DFT results

formula & symmetry & experimental value & theory & result \\
\hline
MnP-type rhodium germanide & - & a = 5.7, b = 3.25, c = 6.48 Å (diffraction, on the paper's own axes) & PBE0 & lattice constant a 5.671 Å; lattice constant b 3.229 Å; lattice constant c 6.467 Å \\
alpha-Sr3(PO4)2 & R-3m & a = 5.39, c = 19.79 Å & optB86b-vdW & lattice constant a 5.389 Å; lattice constant c 19.831 Å \\
γ-Ni₃₁Si₁₂ & - & a = 6.671 Å (trigonal P321, diffraction) & r²SCAN+rVV10 & lattice constant a 6.580 Å; lattice constant c 12.119 Å \\
aluminum & - & a = 4.049 Å (fcc, 293 K, 99.996% purity) & vdW-DF2 & lattice constant a 4.085 Å \\
smithsonite (zinc carbonate) & R-3c, no. 167 & a = 4.656, c = 15.027 Å (smithsonite) & HSE06+D3 & lattice constant a 4.643 Å; lattice constant c 14.951 Å \\
reedmergnerite (NaSi₃BO₈) & - & a = 7.839, b = 12.373, c = 6.807 Å (triclinic feldspar, B ordered in T1o, single crystal, 300 K, C-1 setting, single-crystal X-ray diffraction, on the paper's own axes) & r²SCAN0 & lattice constant a 6.784 Å; lattice constant b 7.165 Å; lattice constant c 7.405 Å; cell angle α 115.38 degrees; cell angle β 100.62 degrees; cell angle γ 107.09 degrees \\
α-AgGaO2 & R-3m & a = 2.989, c = 18.534 Å (3-layer polytype, powder) & vdW-DF2 & lattice constant a 3.106 Å; lattice constant c 19.174 Å \\
Ga₄SnSe₇ & Pc, no. 7 & a = 7.577, b = 6.666, c = 13.023 Å (293 K, X-ray diffraction, on the paper's own axes) & DFT-r2SCAN & lattice constant a 7.641 Å; lattice constant b 6.740 Å; lattice constant c 13.151 Å \\
Cs₃Nb₂AsSe₁₁ & Cc, no. 9 & - & DFT-r2SCAN & lattice constant a 15.470 Å; lattice constant b 14.119 Å; lattice constant c 10.371 Å; cell angle β 97.72 degrees \\
Ba3P3O10Cl & Pca21 & a = 14.277, b = 5.597, c = 14.159 Å (293 K, diffraction, on the paper's own axes) & vdW-DF2 & lattice constant a 14.560 Å; lattice constant b 5.725 Å; lattice constant c 14.461 Å \\
Ni3Sn-type LaAl3 & P63/mmc & a = 6.662, c = 4.609 Å (powder, X-ray diffraction) & r²SCANh & lattice constant a 6.648 Å; lattice constant c 4.672 Å \\
cadmium telluride & - & a = 6.46 Å (diamond-like) & rVV10 & lattice constant a 6.630 Å \\
AuCu3-type LuPd₃ & - & a = 4.029 Å (diffraction) & DFT-PBE & lattice constant a 4.089 Å \\
CaF2-type cobalt disilicide & - & a = 5.365 Å (fluorite, 298 K) & DFT-r2SCAN & lattice constant a 5.318 Å \\
tremolite Ca₂Mg₅Si₈O₂₂(OH)₂ & - & - & DFT (LDA) & lattice constant a 9.706 Å; lattice constant b 17.825 Å; lattice constant c 5.232 Å; cell angle β 104.92 degrees \\
rutile GeO2 & P42/mnm & a = 4.395, c = 2.86 Å (X-ray diffraction) & revPBE+D3 & lattice constant a 4.451 Å; lattice constant c 2.900 Å \\
LuCo₃B₂ & P6/mmm, no. 191 & a = 4.959, c = 3.035 Å (298 K) & vdW-DF3-opt2 & lattice constant a 4.908 Å; lattice constant c 3.007 Å \\
scheelite SrWO4 & I41/a & a = 5.408 Å (X-ray powder diffraction) & r²SCAN0 & lattice constant a 5.411 Å; lattice constant c 11.870 Å \\
Tl₂Hg₃Se₄ & C2/c, no. 15 & - & DFT (LDA) & lattice constant a 11.676 Å; lattice constant b 6.924 Å; lattice constant c 12.837 Å; cell angle β 117.27 degrees \\
GaMo4S8 & F-43m & a = 9.74 Å (diffraction) & DFT-r2SCAN & lattice constant a 9.794 Å \\
CaGeO3 perovskite & Pnma & a = 5.269, b = 7.445, c = 5.261 Å (diffraction, on the paper's own axes) & r²SCAN0 & lattice constant a 5.238 Å; lattice constant b 7.392 Å; lattice constant c 5.224 Å \\
TaNi₃ & P2₁/m, no. 11 & a = 4.532, b = 5.125, c = 8.632 Å (quoted cell, on the paper's own axes) & DFT (LDA) & lattice constant a 4.442 Å; lattice constant b 5.011 Å; lattice constant c 8.459 Å; cell angle β 100.85 degrees \\
Sc₅Pb₃ & P6₃/mcm, no. 193 & a = 8.467, c = 6.158 Å (diffraction) & BLYP & lattice constant a 8.653 Å; lattice constant c 6.312 Å \\
KSi₂P₃ & C2/c, no. 15 & - & LAK & lattice constant a 10.233 Å; lattice constant b 10.232 Å; lattice constant c 21.057 Å; cell angle β 96.99 degrees \\